First-principles data

- ZrP2S6 in P42/m, S vacancy, site 4j at 0.18 0.84 0: r²SCAN with HSE06 band edges (remark: From another starting structure this defect rearranged the whole cell, so a lower form exists, its energies are upper limits, and its levels may be wrong) ZPL energy for electron capture by the +1 charge state 2.10 eV, lattice reorganization energy λ (e⁻ capture, initial q = +1) 0.71 eV, average phonon energy for electron capture in charge state +1 38 meV, Huang–Rhys factor (lower bound) for electron capture in the +1 charge state 18.9, classical barrier for nonradiative electron capture in the +1 charge state 0.67 eV, PL peak position for radiative electron capture by the +1 charge state 1.39 eV
- C1 Co2 Ga2 La2(2 0 $\bar{1}$) in #12, Ga termination above Co: r2SCAN out-of-plane displacement of outer gallium atoms (positive away from the slab centre) 0.01 Å
- urusovite (CuAlO(AsO$_4$)), (1 0 0) surface plane, Cu termination above O, from the bulk band edges: r2SCAN ionization potential (IP) 7.79 eV
- wurtzite zinc oxide, Au diffusing interstitially, charge state +1: HSE06 (remark: this method missed its lab check) three-dimensional diffusion barrier 1.12 eV
- Ca1 Ge2 Mg1 O6(0 0 1) in #15, 2 O termination above O: r2SCAN height of occupied surface states above the valence-band maximum (VBM) 0.38 eV, depth of empty surface states below the conduction band minimum 0.31 eV, mean tensile surface stress (τ$_{11}$ + τ$_{22}$)/2 1.2 N/m
- MnNb2Te6 in C2/m, (20-1) surface, ending in Te over 2 Te: r²SCAN+rVV10 surface energy per unit area 0.23 J/m2
- MnNi6Ge in P4/mmm, (100) surface, ending in half a plane of NiGe over 2 Ni: r2SCAN out-of-plane displacement of outer nickel atoms (positive away from the slab centre) -0.11 Å, out-of-plane displacement of outer germanium atoms (positive away from the slab centre) -0.13 Å
- O12 Ru1 Y6(0001) in #148, 3 O termination above 3 O and 3 Y: r2SCAN mean tensile surface stress (τ$_{11}$ + τ$_{22}$)/2 1.5 N/m
- In1 Ni5 P1(1 0 1) in #123, a half layer of Ni termination above Ni and Ni: r2SCAN out-of-plane displacement of outer nickel atoms (positive away from the slab centre) -0.27 Å
- F6 O2 Sb1 V1 in #2: r²SCAN+rVV10 enthalpy of formation -2.55 eV atom⁻¹
- Pb3 Th1 in #221: r2SCAN V/N 29.3 A^3/atom [observed: volume 28.68 Å³/atom (diffraction)]
- Mn3 O7 Zn1(10$\bar{1}$4) in #148, O termination above O and Mn: r²SCAN+U height of occupied surface states above the valence-band maximum (VBM) 1.01 eV, mean tensile surface stress (τ$_{11}$ + τ$_{22}$)/2 0.2 N/m
- SrCaMn2O6 in Pmc21, (010) surface, ending in 2 O over O, from the bulk band edges: r²SCAN+U ionization potential (IP) 6.58 eV
- B4 Ba2 Se13 in #14, F dopant on a Se site (F$_\text{Se}$), atomic position 4e: 0.46, 0.23, 0.94: r²SCAN with HSE06 band edges emission FWHM at 300 K for electron capture in charge state 0 0.44 eV
- Ga1 H5 Sr1(1 0 0) in #62, 3 H termination above Ga, 2 H, Sr, Sr, 2 H, Ga, H, 2 H and 3 H, from the bulk band edges: r2SCAN electron affinity χ 2.19 eV
- 8H-zinc sulphide in #186, Cu dopant on a Zn site (Cu$_\text{Zn}$), on the 2b lattice site, (x, y, z) = (1/3, 2/3, 0.12): r²SCAN with HSE06 band edges emission FWHM at 300 K for electron capture in charge state 0 0.27 eV